With HSE06, we obtain for hexagonal Ti2SbP [P63/mmc] a formation energy of -1.03 eV/atom. Calculations on tetragonal LaNiZnGa2 [I-4m2] with PBEsol+DMFT yield a calculated band gap of 0.00 eV. With PET-OMAD-S (machine-learned potential), we obtain for CsCl-type PdAl (remark: without LO-TO splitting) a highest zone-center phonon of 237 cm-1. Calculations on trigonal Cu2Ga2S5 [P-3m1] with r2SCAN+rVV10 yield a formation energy of -0.58 eV/atom. With vdW-DF3-opt1, we obtain for trigonal AlPSiS [P3m1] (remark: without LO-TO splitting) a highest zone-center phonon of 518 cm-1. With r2SCAN, we obtain for tetragonal BaPt2As [I-42d] (P = 0.5 GPa) a change in volume of -0.652 %. Calculations on chalcopyrite CuBS2 with r2SCAN yield a volume of 14.0 Å³/atom. Calculations on rhombohedral CdIn2PbO6 [R3] with HSE06 yield a lowest optical phonon at the zone centre (negative if imaginary) of 99.05 cm⁻¹. Calculations on Ca6InGaO2 [Fm-3m] (at 4 GPa) with HSE06 yield a density of states within about 0.2 eV of the Fermi level of 0.581 states/eV per atom. With PBEsol, we obtain for trigonal In4Al2PAs5 [P3m1] a hole mass (harmonic mean over directions) of 0.087 m_e, a shear modulus (Hill average) of 30.19 GPa, a Young's modulus (Hill average) of 77.97 GPa, an elastic constant C11 of 105.7 GPa and an elastic constant C12 of 45.08 GPa. Calculations on tetragonal Al2SnSe [I-42d] ((110) biaxial strain, ε = +1%) with GW (G0W0@HSE06) yield a calculated band gap of 1.74 eV. With AM05, we obtain for ZrO2 [Pca21] a volume of 11.2 Å³/atom. In the lab, it shows a volume of 11.28 Å³/atom (diffraction).